Compound	Symmetry	Case	Theory	Remark	Result	experiment
PdV<sub>2</sub>Te<sub>6</sub>	C2/m, no. 12	free-standing 2D crystal, number of layers: 2	r2SCAN+rVV10	-	electron work function 5.09 eV	-
Nb<sub>2</sub>CuC	P6<sub>3</sub>/mmc, no. 194	(11-20) face, d<sub>slab</sub> = 4.7 Å	r2SCAN+SOC	-	DOS near E<sub>F</sub> (about ±0.2 eV) 0.751 states/eV per atom	-
BaCaRuAlO<sub>6</sub>	F-43m, no. 216	-	r2SCAN+D3(BJ)	not the ground state	largest local magnetic moment (spin contribution) 1.689 μ_B	-
Zr<sub>5</sub>Si<sub>3</sub>N	P-31m, no. 162	V<sub>N</sub><sup>×</sup>, relative to the pure elements, supercell of 54 atoms	DFT-r2SCAN	-	E<sub>form</sub> 3.23 eV	-
HfS<sub>2</sub>Cl<sub>2</sub>	C2/m, no. 12	free-standing 2D crystal, 1L nanosheet	DFT (LDA)	-	ionization potential 6.36 eV	-
Fe<sub>3</sub>CoAl<sub>4</sub>	P4/mmm, no. 123	In<sub>Al</sub> (next to 4 Co and 4 Fe), sublattice concentration 1/16	BEEF-vdW	-	DOS near E<sub>F</sub> (about ±0.4 eV) 0.931 states/eV per atom; spin polarization around the Fermi energy -54.85 %; M<sub>tot</sub> per cell 7.357 μ_B; largest local magnetic moment (spin contribution) 0.729 μ_B	-
BaPbHgO2Br2	Cm	neutral Br-on-Pb antisite, 28-atom cell	AM05	-	M<sub>tot</sub> per cell 0.999 μ_B; largest local magnetic moment (spin contribution) 0.368 μ_B	-
HfSn<sub>2</sub>S<sub>6</sub>	P-31m, no. 162	free-standing 2D crystal, number of layers: 2	PET-OMAD-S+D3(BJ) (machine-learned potential)	-	cleavage energy E<sub>cl</sub> 0.53 J/m²	-
Ca<sub>4</sub>Ir	I4<sub>1</sub>/amd, no. 141	(001) face, d<sub>slab</sub> = 8.1 Å	DFT-HSE06	doubtful: it includes the strain energy of another functional's geometry	γ<sub>surf</sub> 0.51 J/m²	-
Pt<sub>2</sub>Al<sub>3</sub>	P-3m1, no. 164	Nb<sub>Al</sub> (6-fold site), sublattice concentration 1/18	DFT-r2SCAN	-	DOS near E<sub>F</sub> (about ±0.4 eV) 0.240 states/eV per atom	-
Ca2ScO3	-	(001) film, about 10 Å thick ({110} on the underlying cubic axes), with Mg for the outermost Ca	DFT-PBEsol	-	electron work function 3.98 eV	-
YPt<sub>2</sub>Si	Pnma, no. 62	-	v2-sregTM	-	DOS near E<sub>F</sub> (about ±0.4 eV) 0.372 states/eV per atom	-
InAl<sub>4</sub>BAs<sub>6</sub>	P3m1, no. 156	Sn<sub>As</sub> (site 4 of 6), sublattice concentration 1/24	DFT-PBEsol	doubtful: the moment doesn't fit the electron count, so bands are partly filled on this k-mesh	calculated energy separation between the highest filled and lowest empty states 0.000 eV	-
Ba3Mg2In7	C2/m	neutral In vacancy (6-fold site), 36-atom cell, from the pure elements	r2SCAN+SOC	doubtful: it includes the strain energy of another functional's geometry	E<sub>form</sub> 1.25 eV	-
CaPt<sub>3</sub>B	P-31m, no. 162	V<sub>Ca</sub><sup>×</sup> (14-fold site), 30-site supercell	DFT-PBEsol	-	DOS near E<sub>F</sub> (about ±0.4 eV) 0.277 states/eV per atom	-
Nb<sub>2</sub>IrS<sub>6</sub>	C2/m, no. 12	free-standing 2D crystal, 1L nanosheet	PET-OMat-S (machine-learned potential)	doubtful: it includes the strain energy of another functional's geometry	ΔE<sub>f</sub> -0.77 eV atom⁻¹	-
Zr<sub>4</sub>CN<sub>2</sub>	Imma, no. 74	-	DFT-r2SCAN	-	ΔE<sub>f</sub> -1.50 eV atom⁻¹	-
Ca2LaNbO6	Pc	Se substituting for O (site 6 of 6), 1 in 24	GW (G0W0@r2SCAN)	-	calculated largest gap near E<sub>F</sub> 5.016 eV; calculated energy separation between the highest filled and lowest empty states 5.016 eV	-
Hf2ZrCo4Si4	Immm	-	OFR2	doubtful: it includes the strain energy of another functional's geometry	ΔE<sub>f</sub> -0.82 eV atom⁻¹	-
Ni<sub>3</sub>PdCu<sub>2</sub>Sn<sub>2</sub>	Pn-3m, no. 224	-	MACE-MPA-0 (machine-learned potential)	doubtful: the cell and its end members may not have kept one structure	ΔE<sub>mix</sub> vs. Fm-3m Ni<sub>2</sub>CuSn and Fm-3m Pd<sub>2</sub>CuSn 28.80 meV/atom	-
U<sub>3</sub>As<sub>4</sub>	I-43d, no. 220	C<sub>i</sub><sup>×</sup>, As-rich limit, 28-atom supercell	DFT (LDA)	doubtful: it includes the strain energy of another functional's geometry	E<sub>form</sub> 1.62 eV	-
YbNi<sub>2</sub>Sn	Pm-3m, no. 221	-	PET-OMat-S (machine-learned potential)	-	mean atomic volume 16.8 Å³ per atom	YbNi2Sn (Fm-3m): volume 16.04 Å³/atom (diffraction)
half-Heusler NaCdAs	-	(110) face, d<sub>slab</sub> = 18.4 Å	r2SCAN+rVV10	-	γ<sub>surf</sub> 0.52 J/m²	-
Ga2Al2P3As	Cmm2	-	DFT-PBEsol	-	Debye temperature (elastic) 435.1 K	-
Sr<sub>2</sub>Cu<sub>3</sub>Al<sub>6</sub>	-	slab model of the (10-10) surface, slab thickness of about 13 Å, surface indexed in the ordered cell	DFT-HSE06	doubtful	electron work function 2.93 eV	-
SnGeIn<sub>4</sub>Se<sub>8</sub>	R3m, no. 160	In<sub>Se</sub><sup>×</sup> (next to 1 Ge and 3 In), relative to the pure elements, supercell of 28 atoms	DFT-HSE06	doubtful: it includes the strain energy of another functional's geometry	E<sub>form</sub> 1.34 eV	-
InGa<sub>7</sub>PSb<sub>7</sub>	Cm, no. 8	Sb<sub>i</sub><sup>×</sup>, relative to the pure elements, supercell of 32 atoms	MS0	doubtful: it includes the strain energy of another functional's geometry	E<sub>form</sub> 2.76 eV	-
BaMgZn2Al2	P-3m1	In substituting for Zn, 1 in 8	DFT-HSE06	-	DOS near E<sub>F</sub> (about ±0.4 eV) 0.405 states/eV per atom	-
Ti<sub>5</sub>GeSi<sub>2</sub>	Fmmm, no. 69	N<sub>i</sub><sup>×</sup>, relative to the pure elements, supercell of 32 atoms	DFT-HSE06	doubtful: it includes the strain energy of another functional's geometry	E<sub>form</sub> -1.23 eV	-
In<sub>2</sub>PAs	P4/mmm, no. 123	(110) face, d<sub>slab</sub> = 8.3 Å	DFT-HSE06	doubtful: it includes the strain energy of another functional's geometry	γ<sub>surf</sub> 0.41 J/m²	-
Rh<sub>2</sub>PdSb	I4/mmm, no. 139	V<sub>Sb</sub><sup>×</sup>, relative to the pure elements, supercell of 32 atoms	DFT-r2SCAN	-	E<sub>form</sub> 3.86 eV	-
Ir7Zn	Fm-3m	neutral Zn vacancy, 32-atom cell, Zn-rich	DFT-r2SCAN	-	E<sub>form</sub> 2.07 eV	-